Computed values

HSE06 hybrid DFT predicts that Sr5Ag in P4/mmm has a calculated VBM–CBM gap of 0.00 eV.
r2SCAN meta-GGA predicts that ZnTe in P63/mmc (remark: doubtful: it relaxed to a cell whose proportions differ from the given one's by over 8%) has a calculated VBM–CBM gap of 0.35 eV. Measurements on ZnTe (F-43m) find a band gap of 2.26 eV (298 K).
HSE06 hybrid DFT predicts that BiMgSeS in R3m has a calculated VBM–CBM gap of 0.00 eV.
HSE06 hybrid DFT predicts that WCo3 in P-6m2 (remark: doubtful: it relaxed to a cell whose proportions differ from the given one's by over 8%) has a calculated VBM–CBM gap of 0.00 eV.
N12 predicts that Ag2Mo in Cmcm has a calculated VBM–CBM gap of 0.00 eV.
HSE06 hybrid DFT gives CaRuPb2O6 in R-3 (+3% uniaxial strain along [1-100]) a calculated VBM–CBM gap of 0.00 eV.
optB88-vdW predicts that CoIrSr2Si2 in P-4m2 has a calculated VBM–CBM gap of 0.00 eV.
HSE06 hybrid DFT gives Ni7Co2MoW2 in C2/m ((010) in-plane biaxial strain of -1.5%) a calculated VBM–CBM gap of 0.00 eV.
HISS gives LaMnSbO6 in P312 (+2% biaxial strain in the (0001) plane) a calculated VBM–CBM gap of 4.55 eV.
HSE06 hybrid DFT gives C40 TiSi2 in P6222 ((10-10) in-plane biaxial strain of +2%) a calculated VBM–CBM gap of 0.00 eV. Experimentally, unstrained TiSi2 (Fddd) has a band gap of 0 eV (a metal, no gap).
GW (G0W0 from r2SCAN) predicts that Hf2ZrSnS8 in P1 (at 1.5 GPa) has a calculated VBM–CBM gap of 1.40 eV.
evGW0@r2SCAN gives CuAu-ordered CuInS2 in P-4m2 (-1.6% biaxial strain in the (001) plane) a calculated VBM–CBM gap of 0.61 eV. In the lab, unstrained CuInS2 (I-42d) shows a band gap of 1.55 eV (bulk).
HSE06 hybrid DFT gives Zn3HgSTe3 in R3m ((0001) in-plane biaxial strain of +1.5%) a calculated VBM–CBM gap of 0.63 eV.
HSEsol gives HfZrSiO6 in P3m1 (on the lattice of HfZrTiO6) a calculated VBM–CBM gap of 3.84 eV.
BLYP gives wolframite-type WMgO4 in P2/c ((001)-plane biaxial strain: +1%, cell clamped out of plane) a calculated VBM–CBM gap of 3.32 eV. Experiment gives unstrained WMgO4 (wolframite, P2/c) a band gap of 4.06 eV (direct, optical absorption).
PBEsol+SOC gives Sn3U in P4/mmm a calculated VBM–CBM gap of 0.00 eV. As measured, Sn3U (Pm-3m) has a band gap of 0 eV (a metal, no gap).